Computed values

Task: estimate the PBEsol result for LaYTi2O6 [P4/mmm] (remark: doubtful: it includes the strain energy of another functional's geometry).
Answer: formation energy -3.2 eV per atom

Q: What does r2SCAN give for monoclinic Li4Nb3Mn3Te2O16 [Cm] (uniaxial ε_[010] = +2.4%, ε⊥ = 0) (remark: not the ground state)?
A: The mean distance to the nearest neighbour is 1.941 Å, the shortest distance from Mn to its first shell of neighbours is 2.079 Å and the longest distance from Mn to its first shell of neighbours is 2.284 Å.

Q: What does PBEsol+D3 give for tetragonal KLaSn2O6 [P4/mmm] (initial space group Cm)?
A: The energy relative to the P4/mmm structure is 0.00 meV/atom.

Task: estimate the PBE result for gamma-TiCu [P4/nmm].
Answer: density of states within about 0.2 eV of the Fermi level 0.618 states/eV per atom

Task: estimate the PBE result for tetragonal Fe2Si5 [P4/mmm].
Answer: volume 13 Å³ per atom

Q: What does GW (G₀W₀@PBE) give for hexagonal NaZnCO3F [P-6m2]?
A: The calculated band gap is 4.5 eV.

Q: What does PET-OMat-S (machine-learned potential) give for tetragonal NbTiCr2N2 [P4mm]?
A: The bulk modulus is 258 GPa.

Task: estimate the MACE-MPA-0 (machine-learned potential) result for orthorhombic NiGe [Pnma] ((001) in-plane biaxial strain of -1.2%).
Answer: energy relative to the unstrained cell 2.243 meV/atom and mean in-plane stress, positive in tension -2.215 GPa

Q: What does PET-MAD-S 1.6 (machine-learned potential) give for ZrVSi2 [P21/m]?
A: The volume is 15 Å³ per atom.

Task: estimate the PBE+D3(BJ) result for 6H-SiC [P63mc] (started as P63mc (form 2)) (remark: doubtful: it includes the strain energy of another functional's geometry).
Answer: formation energy -0.3 eV per atom
When it is measured, the formation enthalpy is -65.2 kJ/mol (6H, 298 K).

Q: What does r2SCAN give for rhombohedral LiBiO3 [R-3] (at the lattice parameters of LiNbO3) (remark: doubtful)?
A: The hole mass (harmonic mean over directions) is 2.335 m_e.

Task: estimate the PBEsol result for YGaN2 [P3m1] (remark: doubtful).
Answer: hole mass (harmonic mean over directions) 1.643 m_e

Q: What does PET-OMAD-S+D3(BJ) (machine-learned potential) give for rhombohedral PbSnSb2 [R3m]?
A: The formation energy is 0.2 eV per atom.

Task: estimate the r2SCAN result for monoclinic Sn5Ge11 [Pm] ((001) in-plane biaxial strain of +0.8%).
Answer: lattice constant a 7.358 Å, lattice constant b 4.247 Å, lattice constant c 13.79 Å, density 5.365 g/cm³, mean distance to the nearest neighbour 2.527 Å and shortest distance from Ge to its first shell of neighbours 2.447 Å

Task: estimate the rev-vdW-DF2 result for cubic perovskite BaZrO3.
Answer: volume 15 Å³ per atom
When it is measured, the volume is 14.73 Å³/atom (diffraction).

Q: What does r2SCAN give for a nanosheet of H2FeO2 (strained -0.5% along both in-plane axes)?
A: The height between the outermost atoms is 3.987 Å, the shortest distance from Fe to its first shell of neighbours is 2.122 Å and the longest distance from Fe to its first shell of neighbours is 2.122 Å.

Q: What does PBEsol give for cubic Sr2HfSnO6 [Fm-3m]?
A: The mean electron effective mass is 0.34 electron masses.

Q: What does PBE+D3 give for rhombohedral LiAgCl2 [R-3m]?
A: The lowest optical phonon at the zone centre (negative if imaginary) is 49.27 cm⁻¹.

Task: estimate the PBEsol result for monoclinic SnSiS2Se2 [C2] ((001) in-plane biaxial strain of +4.5%).
Answer: longest distance from Sn to its first shell of neighbours 2.557 Å and strain normal to the (001) plane -3.414 %

Q: What does r2SCAN give for Ti5V2C2N5 [R3m] (+3% biaxial strain in the (0001) plane)?
A: The density of states within about 0.4 eV of the Fermi level is 0.460 states/eV per atom, the energy relative to the unstrained cell is 29.69 meV/atom and the mean in-plane stress, positive in tension is 16.40 GPa.

Task: estimate the PET-OMat-S+D3(BJ) (machine-learned potential) result for anatase HfO2 [I4_1/amd] (+3.6% shear, axes [110] and [001]).
Answer: energy relative to the unstrained cell 1.417 meV/atom and shear stress 0.892 GPa

Task: estimate the PET-MAD-S 1.6+D3(BJ) (machine-learned potential) result for trigonal GaAl2N3 [P3m1] ((0001) in-plane biaxial strain of -1%).
Answer: energy relative to the unstrained cell 3.023 meV/atom and mean in-plane stress, positive in tension -4.640 GPa

Task: estimate the LDA result for tetragonal PbTi2GeO6 [P4mm].
Answer: mean electron effective mass 0.96 electron masses

Q: What does LDA give for trigonal MgGeN2 [P3m1]?
A: The bulk modulus is 138 GPa.